Computed values

Q: What does optPBE-vdW give for Ga2HgSeTe3 (space group P1, triclinic)?
A: The calculated bandgap is 0.59 eV.

Q: What does PBEsol0+SOC give for CaAsH (space group P21/m, monoclinic)?
A: The calculated bandgap is 1.42 eV.

Task: estimate the HSE06 hybrid DFT result for Zr2CaSO8 (space group Cmmm, orthorhombic).
Answer: calculated bandgap 3.14 eV

Q: What does HSE12s give for Al3Cu2La (space group P6/mmm, hexagonal)?
A: The calculated bandgap is 0.00 eV.

Q: What does BLYP give for ordered Sc0.5In0.5N (space group C2/m, monoclinic) (-1.2% uniaxial strain along [001])?
A: The calculated bandgap is 1.43 eV.

Task: estimate the DFT-LDA result for Sn2CaSe3 (space group Immm, orthorhombic) (+2.25% shear strain between [001] and [010]).
Answer: calculated bandgap 0.37 eV

Q: What does HSE06 hybrid DFT give for Al4GaAs2N3 (space group C2, monoclinic)?
A: The calculated bandgap is 1.75 eV.

Q: What does HSE06 hybrid DFT give for AlCu2Pt (space group I-4m2, tetragonal)?
A: The calculated bandgap is 0.00 eV.

Task: estimate the DFT (PBEsol) result for CuNiRuTa (space group Pmmm, orthorhombic).
Answer: calculated bandgap 0.00 eV

Q: What does HSE06 hybrid DFT give for Mo2InCsO8 (space group P-3m1, trigonal) (on the lattice of RbInMo2O8)?
A: The calculated bandgap is 5.93 eV.

Task: estimate the LAK result for SbTe2 (space group C2/m, monoclinic).
Answer: calculated bandgap 0.00 eV

Task: estimate the DFT-LDA result for L10 PtV (+3% biaxial strain in the (100) plane).
Answer: calculated bandgap 0.00 eV

Measurements on Al2GaN3 (alloy, P63mc) find a band gap of 4.87 eV (film, optical transmittance and reflectance).
Task: estimate the HSE03 result for Al2GaN3 (space group P63mc, hexagonal).
Answer: calculated bandgap 4.34 eV

Task: estimate the B1WC result for Al2InAs2Sb (space group Pm, monoclinic).
Answer: calculated bandgap 0.99 eV

Task: estimate the HSE06 hybrid DFT result for ordered In0.5AlGa0.5O3 (space group Cm, monoclinic).
Answer: calculated bandgap 4.51 eV

Task: estimate the HSE06 hybrid DFT result for PdTi2N (space group R-3m, rhombohedral).
Answer: calculated bandgap 0.00 eV

Q: What does rSCAN give for Ca4PSbO (space group I4mm)?
A: The calculated bandgap is 1.50 eV.

Q: What does rev-vdW-DF2 give for Li3Sc3Ag3AlGa2 (space group Imm2)?
A: The calculated bandgap is 0.00 eV.

Task: estimate the HSE06 hybrid DFT result for CoMn (space group Pm-3m, cubic) (+1.2% biaxial strain in the (110) plane).
Answer: calculated bandgap 0.00 eV

Task: estimate the LDA (VWN) result for ordered In0.5Al0.5P0.5As0.5 (space group R3m, rhombohedral) (at 2 GPa).
Answer: calculated bandgap 1.16 eV

Task: estimate the r2SCANh result for TlAgS (space group Pnma, orthorhombic).
Answer: calculated bandgap 1.14 eV

Task: estimate the r2SCAN+SOC result for Ta3MoRu4Au4 (space group Imm2).
Answer: calculated bandgap 0.00 eV

Q: What does r2SCAN meta-GGA give for HgKCsF6 (space group P3m1, trigonal)?
A: The calculated bandgap is 0.00 eV.

Q: What does r2SCAN+D3(BJ) give for RhAu3Hf2 (space group P4mm, tetragonal)?
A: The calculated bandgap is 0.00 eV.